Computed values

With PBE, we obtain for OsSe2 in Pa-3 a formation enthalpy of -0.17 eV/atom. Experimentally, it has a formation enthalpy of -120.1 kJ/mol (298.15 K).
With r2SCAN+D3, we obtain for triclinic Tl₄Ta₂S₁₁ in P1̄ a formation enthalpy of -0.67 eV/atom.
Calculations on chalcopyrite AgAlTe₂ with vdW-DF3-opt2 yield a formation enthalpy of -0.31 eV/atom.
Calculations on GdIn3 in Pm-3m with HSEsol yield a formation enthalpy of -0.54 eV/atom.
With r2SCAN0, we obtain for Re2P in Pnma a formation enthalpy of -0.42 eV/atom.
Calculations on orthorhombic BaLa₂In₂S₇ in Pbam with PBE0 yield a formation enthalpy of -1.77 eV/atom.
With PBEsol, we obtain for orthorhombic Ba₃Dy₂P₄S₁₆ in Pbcn a formation enthalpy of -1.22 eV/atom.
Calculations on tetragonal OsAl₂ in I4/mmm with BEEF-vdW, with its ensemble's spread yield a formation enthalpy of -0.56 eV/atom.
Calculations on L10 FePt in P4/mmm with HSE06+D3 yield a formation enthalpy of -0.47 eV/atom. Experimentally, it has a formation enthalpy of -45.9 kJ/mol (give or take 0.02).
Calculations on schafarzikite (FeSb₂O₄) with BLYP yield a formation enthalpy of -1.22 eV/atom.
Calculations on weissbergite (TlSbS₂) in P1̄ with LAK (remark: it relaxed far from the starting structure) yield a formation enthalpy of -0.48 eV/atom.
With BLYP, we obtain for C54-TiSi₂ a formation enthalpy of -0.24 eV/atom. Measurements on it find a formation enthalpy of -42.9 kcal/mol (298 K).
With r2SCAN-L, we obtain for CdI2-type ZrSe₂ a formation enthalpy of -1.51 eV/atom.
Calculations on TaNi3 in P21/m with HSE06, corrected for spin-orbit coupling yield a formation enthalpy of -0.30 eV/atom.
With BEEF-vdW, we obtain for half-Heusler ZrCoSb a formation enthalpy of -0.68 eV/atom.
With HSE06, we obtain for AlB2-type TaB₂ in P6/mmm a formation enthalpy of -0.71 eV/atom. Experimentally, it has a formation enthalpy of -209.3 kJ/mol (298 K).